Calculated properties

| Compound | Space group | System | Functional | Remark | Result | measured |
|---|---|---|---|---|---|---|
| PbCaH4 | Pmn2_1 | - | PET-OMat-S (machine-learned potential) | - | isotropic shear modulus μ (Hill approximation) 19.91 GPa; VRH Young's modulus 50.53 GPa; Hill-averaged Poisson ratio 0.269; longitudinal acoustic velocity (polycrystalline average) 3.446 km/s; transverse elastic wave velocity in the polycrystal 1.938 km/s; elastic Debye temperature θD 272.2 K | - |
| TlGaSSe | P3m1 | - | HSE | - | calculated direct band gap 0.787 eV | - |
| SrMn2As2 | P-3m1 | non-spin-polarized | GGA-PBEsol | doubtful | c 7.403 angstrom | - |
| MgSnN2 (magnesium tin nitride) | P3m1 | 20 GPa | GGA-PBEsol | without LO-TO splitting | top zone-centre optical mode 725 1/cm | - |
| TaSi3C4 | P3m1 | +3% [11-20] uniaxial strain, lateral dimensions fixed | r²SCAN | - | DOS within ~0.4 eV of EF 0.131 states/eV per atom; energy relative to the unstrained structure 13.14 meV/atom; uniaxial normal stress (compression negative) 12.27 GPa | - |
| HgNiAs | P4/nmm | 1.5 GPa | GGA-PBEsol | doubtful | DOS within ~0.2 eV of EF 0.535 states/eV per atom | - |
| HfPtSe4 | P2/m | -0.5% (100) biaxial strain | r2SCAN+D3(BJ) | - | energy relative to the unstrained structure 0.484 meV/atom; average in-plane stress (tensile positive) -0.658 GPa | - |
| PbSiGe2 | Pmm2 | ε_[100] = -0.8%, uniaxial | PET-MAD-S 1.6 (machine-learned potential) | - | mean atomic volume 26 Å3/atom | - |
| YCl3 (yttrium chloride) | P6_3/m | 2 GPa | rSCAN | - | calculated electronic band gap 4.7 eV | - |
| TiCrN2 | P-3m1 | at 15 GPa | GGA-PBEsol | doubtful | a 2.716 angstrom; c 5.193 angstrom; mass per unit volume 6.400 g/cm³; average nearest-neighbor distance ⟨dNN⟩ 2.018 angstrom; average nearest-neighbor distance at the 6-coordinate Cr site 2.000 angstrom | - |
| cubic lanthanum aluminate | - | ε_[111] = -1.6%, uniaxial | GW (G0W0@PBE) | - | calculated direct band gap 4.855 eV | unstrained LaAlO3 (perovskite, R-3c): band gap = 5.6 eV |
| CdCl2 (cadmium chloride) | R-3m | - | DFT-LDA | - | calculated electronic band gap 3.3 eV | band gap = 6.4 eV (single crystal, near-normal-incidence reflectance) |